hybrid DFT (HSE06) run on Pb6CdSe7 (I4/mmm) finished: volume = 28.7 Å³ per atom
TM run on RuSn (Pm-3m) finished: volume = 16.4 Å³ per atom
DFT (r2SCAN) run on Cs2ThPbS4 (P2/m) finished: volume = 32.3 Å³ per atom
DFT (PBEsol) run on NaO4Cl (I-42m) finished: volume = 13.3 Å³ per atom [lab value: NaO4Cl (Cmcm): volume 13.58 Å³/atom (diffraction)]
BLYP+D3(BJ)-ATM run on BeZn3Te4 (P-43m), -3% biaxial strain parallel to (001) finished: volume = 25.7 Å³ per atom
r²SCAN+rVV10 run on C5H3ClN2O2 (P1) finished: volume = 11.0 Å³ per atom [lab value: volume 11.50 Å³/atom (100 K, diffraction)]
hybrid DFT (HSE06) run on Sr2MgAg (P4mm) finished: volume = 34.3 Å³ per atom
DFT (PBEsol) run on BaSrAgBi (F-43m) finished: volume = 33.2 Å³ per atom
PET-MAD-S 1.6 (machine-learned potential) run on PbCd4S3Se2 (C2/m) finished: volume = 22.5 Å³ per atom
SevenNet-l3i5+D3(BJ) (machine-learned potential) run on GaIn4P2As3 (Imm2) finished: volume = 26.2 Å³ per atom
BEEF-vdW run on Cr2MoSi (Ama2) finished: volume = 12.7 Å³ per atom
DFT (r2SCAN) run on SrYGa4 (I-4m2) finished: volume = 22.8 Å³ per atom
LAK run on MgAlIn2 (I-4m2) finished: volume = 22.6 Å³ per atom
DFT-LDA run on MgPtPdSn (F-43m) finished: volume = 16.1 Å³ per atom
DFT (r2SCAN) run on AgCdSeF (P4/nmm) finished: volume = 17.7 Å³ per atom
HISS run on chalcopyrite silver indium selenide (I-42d) finished: volume = 27.9 Å³ per atom [lab value: volume 27.00 Å³/atom (diffraction)]
DFT (r2SCAN) run on LiAgPb2I6 (R3) finished: volume = 38.2 Å³ per atom
r²SCAN+SOC run on RuAgZnSn (F-43m) finished: volume = 16.2 Å³ per atom
LAK run on Ti2Se (P63/mmc), -3.6% biaxial strain parallel to (0001) finished: volume = 17.2 Å³ per atom [lab value: unstrained Ti2Se (Pnnm): volume 16.46 Å³/atom (diffraction)]
DFT (PBEsol) run on Sn2Ge2SSe3 (R3m), -1.5% axial strain in the [11-20] direction (remark: doubtful: it relaxed to a cell whose proportions differ from the given one's by over 8%) finished: volume = 23.3 Å³ per atom
DFT (PBEsol) run on W2AgRh (Pmm2) finished: volume = 15.1 Å³ per atom
hybrid DFT (HSE06) run on Li3VSe2Te2 (Cmm2) finished: volume = 32.5 Å³ per atom
r²SCAN+D3(BJ) run on Br3F (Cmc21) finished: volume = 27.7 Å³ per atom
PET-OMAD-S (machine-learned potential) run on HfPd2 (I4/mmm) finished: volume = 16.5 Å³ per atom